DFT results

formula, symmetry, system, observed, theory, remark, result
AgIn3P2Se2, No. 115, -, -, LDA, -, formation energy -0.26 eV per atom
Ta2C, No. 227, -, -, optB88-vdW, -, density of states within about 0.4 eV of the Fermi level 0.669 states/eV per atom
TlIO3, No. 160, -, -, HSE06, -, calculated smallest direct gap 4.065 eV
MgCd2SSe2, No. 156, -, -, PET-OMat-S (machine-learned potential), -, shear modulus (Hill average) 32.52 GPa; Young's modulus (Hill average) 83.32 GPa; elastic constant C11 108.5 GPa; elastic constant C12 41.70 GPa; elastic constant C13 40.87 GPa; elastic constant C33 107.1 GPa
Si7C, No. 6, keeping the Ge7C lattice, -, HSE06, -, lowest optical phonon at the zone centre (negative if imaginary) 124.8 cm⁻¹
SnPbGe4S2Te4, No. 8, +3% (001) biaxial strain, -, PBEsol, without LO-TO splitting, highest zone-center phonon frequency 206 cm⁻¹
Mn3Ni, No. 221, -, -, PET-OMat-S (machine-learned potential), -, formation energy -0.06 eV per atom
LaSc2Ga3, No. 123, -1.6% (001) biaxial strain, -, r2SCAN, -, volume 20.8 Å³ per atom
In5Al3Sb8, No. 8, -, -, MACE-MPA-0 (machine-learned potential), -, elastic Debye temperature 202.1 K
TaTiN, No. 157, -, -, PBEsol+DMFT, -, calculated band gap 0.00 eV
θ-Al2Cu, I4/mcm, -, "band gap 0 eV (Al2Cu type, a metal, no gap)", vdW-DF-C09, -, calculated band gap 0.00 eV
MgTiIrRh, No. 216, -, -, TPSS, -, calculated band gap 0.00 eV
4H hexagonal Ag, -, "ε_biax = +2% in the (0001) plane, all other strains zero", -, r2SCAN-L, -, "density of states within about 0.2 eV of the Fermi level 0.284 states/eV per atom; mean Fermi velocity 13.64 10⁵ m/s; mean in-plane stress, positive in tension 3.655 GPa"
YMn2Ga2, No. 139, -, -, PET-OMat-S (machine-learned potential), not the ground state, shear modulus (Hill average) 37.47 GPa; Young's modulus (Hill average) 96.74 GPa; elastic constant C11 88.22 GPa; elastic constant C12 61.87 GPa; elastic constant C13 69.59 GPa; elastic constant C33 137.2 GPa
MgGaAlO4, No. 74, keeping the MgInAlO4 lattice, -, r2SCAN, -, calculated band gap 3.80 eV
C54 RuAl2, -, +1% (100) biaxial strain, RuAl2 (Fddd): a = 4.715 Å (on the paper's own axes); unstrained RuAl2 (Fddd): density 6.206 g/cm³ (X-ray), r2SCAN, -, lattice constant a 4.683 Å; lattice constant b 8.059 Å; lattice constant c 8.871 Å; density 6.151 g/cm³; mean distance to the nearest neighbour 2.588 Å; shortest distance from Al to its first shell of neighbours 2.588 Å
W3MoC4, Pmm2, -, -, BEEF-vdW, -, formation energy -0.17 eV per atom
TaWAu8, No. 65, -, -, HSE06, -, density of states within about 0.2 eV of the Fermi level 0.347 states/eV per atom
In3Al2Sb5, No. 8, -, -, HSE06, -, formation energy -0.25 eV per atom
Nb3CoAl3Ga2, No. 189, -, -, PBEsol, without LO-TO splitting, highest zone-center phonon frequency 361 cm⁻¹
LiSO3F, No. 12, "ε_biax = +1.5% in the (001) plane, all other strains zero", -, rVV10, -, lowest optical phonon at the zone centre (negative if imaginary) 16.14 cm⁻¹
MgZrNi4, No. 216, -, -, EAM (force field), -, volume 13.9 Å³ per atom
RbLaO2, R-3m, -, -, r2SCAN+D3(BJ), -, mean electron effective mass 0.67 electron masses
CaScSe2, No. 166, -, -, SevenNet-l3i5 (machine-learned potential), without LO-TO splitting, highest zone-center phonon frequency 208 cm⁻¹